DFT results

YGG (Ga₅Y₃O₁₂) | r2SCANh | static dielectric constant: 12.1; vs experiment: static permittivity 11.56 (ceramic, microwave frequency)
rynersonite (Ta₂CaO₆) | r2SCAN+D3 | volume: 12.3 Å³/atom; vs experiment: volume 12.41 Å³/atom (diffraction)
chalcopyrite GaAgSe₂ | revPBE+D3 | volume: 24.3 Å³/atom; vs experiment: volume 24.26 Å³/atom (diffraction)
YNiC2 (Amm2) | rev-vdW-DF2 | lattice constant a: 3.576 Å | lattice constant b: 4.501 Å | lattice constant c: 5.991 Å; vs experiment: a = 3.573, b = 4.508, c = 6.035 Å (orthorhombic CeNiC2-type, Amm2 setting, powder XRD, on the paper's own axes)
orthorhombic SiP | optB86b-vdW | lattice constant a: 3.527 Å | lattice constant b: 20.576 Å | lattice constant c: 13.592 Å; vs experiment: a = 3.526, b = 20.563, c = 13.666 Å (single crystal, 293 K, single-crystal X-ray diffraction, on the paper's own axes)
rock-salt KI | GGA-PBE (remark: without LO-TO splitting) | highest zone-center phonon frequency: 88 cm-1; vs experiment: KI (Fm-3m): highest zone-centre phonon 101 cm⁻¹ (film, far-infrared transmission)
MnLiPO₄ (Pnma) | PBE+U | static dielectric constant: 13.4
epsilon-CoSi | BEEF-vdW | volume: 10.9 Å³/atom
rock-salt TaC (Fm3̄m) | rev-vdW-DF2 | elastic constant C33: 753 GPa | elastic constant C44: 178 GPa | elastic constant C66: 178 GPa; vs experiment: C44 190 GPa (B1, single crystal, neutron data)
ZrS₃ (P2₁/m) | B3LYP (remark: it relaxed far from the starting structure) | highest phonon at Γ with LO-TO splitting: 536 cm⁻¹
PtPb (P63/mmc) | revTPSS | lattice constant a: 4.300 Å | lattice constant c: 5.475 Å; vs experiment: a = 4.25, c = 5.46 Å (NiAs type (B8))
filled skutterudite Ru₄LaSb₁₂ | BEEF-vdW | bulk modulus: 87 GPa; vs experiment: bulk modulus 98 GPa (filled skutterudite)
double perovskite TaAlCa₂O₆ | PBE+D3 | formation energy: -3.16 eV/atom
chalcopyrite SnZnP₂ (I4̄2d) | r2SCAN+rVV10 | isotropic shear modulus: 43.5 GPa | isotropic Young's modulus: 110 GPa | isotropic Poisson's ratio: 0.260 | elastic constant C11: 114 GPa | elastic constant C12: 56.7 GPa | elastic constant C13: 56.9 GPa
Cs-I | r2SCAN+D4 | net magnetic moment: 0.00 μB/atom
ilmenite TiNiO₃ | LAK | lattice constant a: 5.070 Å | lattice constant c: 13.917 Å; vs experiment: a = 5.044, c = 13.819 Å (ilmenite)
BeSO4 (I-4) | SCAN | lattice constant a: 4.450 Å | lattice constant c: 6.901 Å; vs experiment: a = 4.49, c = 6.9 Å (diffraction)
KYTe₂O₆ (Pnma) | optB86b-vdW | volume: 17.1 Å³/atom; vs experiment: volume 17.39 Å³/atom (298 K, diffraction)
NaBaP3O9 (P212121) | revPBE+D3 | formation energy: -2.37 eV/atom
strontium hexaferrite (Fe₁₂SrO₁₉) | RPBE | formation energy: -1.27 eV/atom
BaN₆ (P2₁/m) | LDA (remark: of the electrons alone, at long wavelengths) | refractive index: 1.82 | birefringence: 0.347
chalcopyrite AlCuSe₂ (I4̄2d) | HSEsol | calculated band gap: 2.29 eV; vs experiment: band gap 2.71 eV (chalcopyrite)
SrO₂H₂ (Pnma) | r²SCAN | calculated band gap: 4.77 eV
MnP-type PtSi | rVV10 | lattice constant a: 5.734 Å | lattice constant b: 3.659 Å | lattice constant c: 6.065 Å; vs experiment: a = 5.577, b = 3.587, c = 5.916 Å (diffraction, on the paper's own axes)
cubic RbBH₄ (F4̄3m) | HSE | lattice constant a: 6.988 Å
FeCuSe₂ (P4̄2m), structure relaxed at the r²SCAN level | r2SCANh | calculated least direct gap: 1.49 eV
W₂LuKO₈ (C2/c) | B3LYP (remark: the highest of several in any direction) | LO phonon at Γ: 943 cm⁻¹
Sr2PbO4-type SnCd₂O₄ | revPBE+D3 | calculated band gap: 0.57 eV
Ag (Fm-3m) | LAK | isotropic shear modulus: 20.4 GPa | isotropic Young's modulus: 55.6 GPa | isotropic Poisson's ratio: 0.360 | elastic constant C11: 81.3 GPa | elastic constant C12: 58.8 GPa | elastic constant C13: 58.8 GPa; vs experiment: shear modulus 30 GPa (bulk), Young's modulus 80 GPa (fcc, 293 K), Poisson's ratio 0.37 (fcc), C11 124 GPa (single crystal, 300 K), C12 90.7 GPa (fcc, single crystal, 298 K)
olivine-type Al₂BeO₄ | HSE | volume: 8.1 Å³/atom; vs experiment: volume 8.14 Å³/atom (diffraction)
spherocobaltite (CoCO₃) | r2SCAN+D3 (remark: D3 may have made this false) | spin moment of Co: 2.58 μB
pyrochlore-type Zr₂La₂O₇ | revTPSS | elastic constant C33: 271 GPa | elastic constant C44: 90.1 GPa | elastic constant C66: 90.1 GPa